| crystal | space group | case | functional | result | expt. |
|---|---|---|---|---|---|
| wurtzite InSb | P63mc | - | r2SCAN+D3(BJ) | mean atomic volume 34.7 Å^3/atom | InSb (F-43m): volume 33.98 Å³/atom (diffraction) |
| barium vanadium oxide Ba2VO4 | I4/mmm | +1% biaxial strain in the (100) plane | r2SCAN | lattice parameter c 13.18 Å; density ρ 6.010 g cm⁻³; mean nearest-neighbour (NN) spacing 2.161 Å; minimum first-shell distance around V 1.883 Å; longest V–neighbour distance in the first coordination sphere 2.037 Å; lattice strain perpendicular to the (100) planes -0.597 % | - |